First-principles data

Crystal; Symmetry; Case; Method; Remark; Result; measured
amorphous In-Ga-O with In:Ga = 1:1; -; "O atom (bonded to 2 In and 1 Ga; 2.76 Å from the defect) at an O vacancy holding two H (charge +2; as one H on metal and a hydroxyl; the missing O was bonded to 1 In and 2 Ga; nearest metals Ga at 1.8 Å, Ga at 1.9 Å, In at 2.4 Å, Ga at 3.4 Å and In at 3.8 Å)"; DFT-r2SCAN; "such values missed their lab check; a learned potential made the glass"; "quadrupole coupling C_Q of ¹⁷O 3.59 MHz; field-gradient asymmetry η 0.53"; -
Al; Fm-3m, #225; brittle cleavage along a (111) sheet of Mo solutes occupying Al lattice sites, molybdenum sheet concentration 3.63/nm², equivalent to 1 in every 4 primitive planar cells, neutral supercell, split at an interlayer distance of 2.30 Å; r2SCAN+rVV10 on r2SCAN geometries; the same calculation in r2SCAN missed its lab check; "change in the relaxed work of separation per Mo atom (its segregation energy from the crystal to the new surface, negative if it embrittles) 0.49 eV; relative change in the relaxed work of separation (from the pure crystal's) 13.1 %"; -
Co3B; Pnma, #62; -; optB88-vdW//rev-vdW-DF2; "a lower electronic state may exist; only collinear orders in a small cell were searched"; "net magnetic moment per formula unit 3.4 μB; largest atomic moment 1.18 μB"; ordered moment 1.116 μB (for Co, saturation magnetization)
HBr/hydroxylated anatase TiO2(001), terminal OH density 4.7 nm⁻²; -; molecularly adsorbed at 0.78 per nm²; rev-vdW-DF2//r2SCAN+rVV10; "not checked against measurements; the real surface's reconstruction is left out; at best metastable, as a reacted form is lower in r2SCAN+rVV10"; adsorption energy (negative if bound) -0.40 eV; -
amorphous In-Zn-O with In:Zn = 1:5; -; "O atom (bonded to 1 In and 3 Zn; 3.35 Å from the defect) at interstitial H (charge -1; as a hydroxyl; nearest metals Zn at 2.4 Å, Zn at 2.5 Å, In at 2.6 Å, Zn at 2.7 Å and In at 2.9 Å)"; DFT-r2SCAN; "such values missed their lab check; a learned potential made the glass; it may ionize in a larger cell; metals trap two of the electrons, and in HSE06 such forms are almost never as stable as charge +1"; "quadrupole coupling C_Q of ¹⁷O -2.26 MHz; field-gradient asymmetry η 0.22"; -
isolated neutral Si–Mo atom pair; -; spin-polarized (unrestricted), lowest state found; scalar-relativistic Hartree-Fock; unlike r2SCAN's; "net number of unpaired spins (0.4 Å apart) 2; net number of unpaired spins (1.2 Å apart) 4"; -
diamond cubic Si; Fd-3m; Au on Si's site next to B on Si's site, charge 0, Cs but nearly C3v symmetry, local vibrational mode: the 2nd highest of 2; DFT-r2SCAN; "the ground state's spin is unsure; a nearby empty level may soften the modes too much; another spin is lower in r2SCAN"; "harmonic wavenumber 609 cm-1; harmonic wavenumber (64-site cell, one k-point) 637 cm-1; harmonic wavenumber (¹⁰B in place of ¹¹B at the defect's B) 631 cm-1; harmonic wavenumber (³⁰Si in place of ²⁸Si at a Si 2.06 Å from the defect's B) 606 cm-1"; -
Co3 cluster adsorbed on monolayer MoSe2; -; most stable configuration found, no reaction with the surface; rev-vdW-DF2; "the same calculation in r2SCAN+rVV10 missed its lab check; rests on an intact structure that is metastable against reacting with the surface"; "binding energy per atom against isolated adatoms (positive if bound) 0.45 eV; energy per atom relative to the bulk metal 2.39 eV; binding energy per atom against free atoms (positive if bound) 2.78 eV"; -
bare (-111)-oriented monoclinic HfO2 surface; -; ordered monolayer of the amine C8H19N (R-NH2 → RNH2*, R = octyl), packing density 4.58 molecules/nm², 2 per supercell; rev-vdW-DF2; this kind of calculation missed its lab check; monolayer thickness (from the uncoated surface's top atom to the molecules', not counting H) 9.5 Å; -
β-Si3N4(0001) terminated with 6.0 NH2 and 6.0 NH groups per nm²; -; reaction N-H* + Si2H6 → N-SiH3* + SiH4 (first ligand exchange), cell cross-section 1.50 nm² parallel to the surface; transition-state theory on ωB97M-V//r2SCAN+rVV10 with a CCSD(T) cluster correction; r2SCAN+rVV10 missed its lab check on barriers; "log10 of the rate of crossing the barrier in s⁻¹ (from the gas at 1 Torr, per free site, 100 °C) -12.9; log10 of the rate of crossing the barrier in s⁻¹ (from the gas at 1 Torr, per free site, 200 °C) -9.8; log10 of the rate of crossing the barrier in s⁻¹ (from the gas at 1 Torr, per free site, 300 °C) -7.8; log10 of the rate of crossing the barrier in s⁻¹ (from the gas at 1 Torr, per free site, 400 °C) -6.3; log10 of the rate constant of crossing the barrier in s⁻¹ (from the adsorbed state, 100 °C) -6.9; log10 of the rate constant of crossing the barrier in s⁻¹ (from the adsorbed state, 200 °C) -2.8"; -
ZnO; -; oxygen self-interstitial (O_i), charge +1, spin 1/2, about C1 symmetry, nucleus: O with 4 Zn at 1.93 to 1.99 Å, 2.7 Å from the atom with the most spin; DFT-HSE06; -; "principal ¹⁷O hyperfine value (smallest in size) -0.58 MHz; principal ¹⁷O hyperfine value (middle in size) -0.71 MHz; principal ¹⁷O hyperfine value (largest in size) -8.99 MHz; core-polarization part of the isotropic ¹⁷O hyperfine coupling 2.12 MHz"; -
AlN; -; substitutional ruthenium on the aluminum site (Ru_Al), [defect] = 1×10²⁰ cm⁻³, q = +1, ignoring scattering from mobile carriers; PBEsol (partly with r2SCAN force constants) + T-matrix and Boltzmann transport; "the same calculation in r2SCAN missed its lab check on dopants that give free carriers; the defect's scattering is probably a little low; from a small supercell, whose images affect the defect strongly"; "mean phonon-defect scattering rate (2 THz) 6.5 ns⁻¹; mean phonon-defect scattering rate (3 THz) 110 ns⁻¹; mean phonon-defect scattering rate (4 THz) 200 ns⁻¹; mean phonon-defect scattering rate (6 THz) 87 ns⁻¹; mean phonon-defect scattering rate (8 THz) 96 ns⁻¹; mean phonon-defect scattering rate (12 THz) 94 ns⁻¹"; -
amorphous SiO2 with 4.1 OH per nm²; -; "reaction O-H* + RuCpEt(CO)2 → O-RuEt(CO)2* + CpH (RuCpEt(CO)2 = dicarbonyl(cyclopentadienyl)(ethyl)ruthenium) at a full inhibitor layer of (dimethylamino)trimethylsilane (bound by SiMe3(NMe2) + H* → SiC3H9* + C2H7N; 2.8 per nm²), less one molecule per cell,, 1.45 nm² cell, gas at 10 Pa"; transition-state theory on ωB97M-V//r2SCAN+rVV10; "not checked against measurements; one patch of a glass that a learned potential made; the slab has a lower form; with estimated vibrations"; "log10 of the net rate per site in s⁻¹, ignoring competing reactions (150 °C) -17.6; log10 of the net rate per site in s⁻¹, ignoring competing reactions (250 °C) -14.0; log10 of the net rate per site in s⁻¹, ignoring competing reactions (350 °C) -11.7"; -
gaseous Co(C2H4); -; name: (ethylene)cobalt; PBE0-D3(BJ)//ωB97X-D3(BJ); a ground state's spin is unsure; electronic energy of the quartet relative to the doublet -0.02 eV; -
bond-breaking step CH3OH* → CH2OH* + hydrogen adatom on rhodium (111) with a preadsorbed CH2CHCH2 density of 3.0 nm⁻²; -; 1.01 nm² of surface per periodic cell; r2SCAN+rVV10//rev-vdW-DF2; "the same calculation in rev-vdW-DF2 missed its lab check on clean surfaces' barriers; the slab's lower magnetic state isn't used; it binds differently on the clean surface"; energy of the transition state less that on the clean surface, both relative to the gas 0.21 eV; -
the reaction Si2* → 2 Si* on Ru(10-15); -; -; harmonic transition-state theory on RPBE//rev-vdW-DF2; -; log10 of the backward rate constant in s⁻¹ (300 °C, per site at unit coverages) 4.4; -
gas-phase reaction SiMe2(NMe2)2 + H2O → SiMe2(NMe2)(OH) + HNMe2; -; -; ωB97M(2)//PBE0-D3(BJ); "not checked against measurements; the barrier from the reactants' complex may be much higher"; activation enthalpy at 298 K (one step, from separated reactants) 84.4 kJ/mol; -
gaseous SiH3(NiPr2)⁺; -; doublet, cation of: (diisopropylamino)silane (DIPAS); ωB97X-D3(BJ); -; "Hirshfeld charge on the Si atom 0.44 e; Hirshfeld charge on each lone H on the central Si -0.03 e; Hirshfeld charge on the diisopropylamido ligand 0.66 e; Hirshfeld spin population on the Si atom 0.04; Hirshfeld spin population on each lone H on the central Si 0.02; Hirshfeld spin population on the diisopropylamido ligand 0.92"; -
InGaZnO4; P2/m, #10; substitutional rhenium on the gallium site (Re_Ga), ordered cation arrangement, most stable geometry at each charge q; DFT-HSE06; not checked against measurements; "transition level above valence band (+3/+2) 1.16 eV; pressure coefficient of the transition level's height above the valence band (+3/+2) -33 meV/GPa; pressure coefficient of the transition level's depth below the conduction band (+3/+2) 56 meV/GPa"; -
C/Al3Ti(110) adlayer system with atomic C on the Al termination; -; 1.4 nm² of surface per periodic cell; rev-vdW-DF2; "the surface itself rearranges; may be far too high, as forms that rebuild the surface were set aside"; work function (11.4 per nm²) 4.08 eV; -
Ti2InC; P63/mmc; -; DFT-HSE06; not checked against measurements; "product ρλ of resistivity and mean free path (constant mean free path, along a) 14.5 ×10⁻¹⁶ Ω m²; product ρλ of resistivity and mean free path (constant mean free path, along c) 82.8 ×10⁻¹⁶ Ω m²; product ρλ of resistivity and mean free path (constant mean free path, averaged over directions) 19.9 ×10⁻¹⁶ Ω m²"; -
gas-phase reaction Si(CH3)3(N(CH3)2) + SiH3NHSiH3 → Si(CH3)3(N(SiH3)2) + HN(CH3)2; -; "second reactant: a molecular model of an imide bridge; surface modeled: silicon nitride"; PW6B95-D3(BJ)//ωB97X-D3(BJ); not checked against measurements; reaction enthalpy at 298 K -22.0 kJ/mol; -
reaction Co(acac)3(g) + Al(C2H5)3(g) → CoAl(s) + 15/2 C2H4(g) + 6 CO(g) + 3 H2(g); -; acac: acetylacetonate; ωB97M(2) with measured sublimation enthalpies and rev-vdW-DF2's formation energy of the solid; the same calculation in ωB97M-V missed its lab check; reaction enthalpy at 298 K 9.73 eV; -
bare Mo(110); -; ordered monolayer of the phosphonic acid C6H6F9O3P (R-PO(OH)2 → RPO3H* + ½ H2, R = 1H,1H,2H,2H-perfluorohexyl), 2.38 molecules per nm², 1 per cell; r2SCAN+rVV10 on rev-vdW-DF2 geometries; "this kind of calculation missed its lab check; such changes were mostly too negative"; change in work function on coating -0.07 eV; -